[G0W0 from r2SCAN] zinc-blende CdSe (F-43m): computed G0W0 band gap = 1.73 eV; vs measured: band gap = 1.7 eV (zincblende, 300 K)
[G0W0 from r2SCAN] Pb2BrClF2 (P4/nmm, tetragonal): computed G0W0 band gap = 4.68 eV
[G0W0 from r2SCAN] alpha-Sr3(PO4)2 (R-3m): computed G0W0 band gap = 8.88 eV
[G0W0 from r2SCAN] gamma-bismuth stannate: computed G0W0 band gap = 4.09 eV; vs measured: Bi2Sn2O7 (phase not stated): optical gap = 2.79 eV (powder, direct-transition Tauc plot, UV-vis diffuse reflectance)
[G0W0 from r2SCAN] Bi2O2(SO4) (C2/c, monoclinic): computed G0W0 band gap = 4.57 eV
[G0W0 from r2SCAN] alpha-alumina: computed G0W0 band gap = 9.70 eV; vs measured: band gap = 8.8 eV (α, direct)
[G0W0 from r2SCAN] Ba2WO5 (Pnma, orthorhombic): computed G0W0 band gap = 4.70 eV; vs measured: band gap = 3.9 eV (powder, UV-vis diffuse reflectance)
[G0W0 from r2SCAN] Ca3MgTe4 (Cmmm, orthorhombic): computed G0W0 band gap = 2.88 eV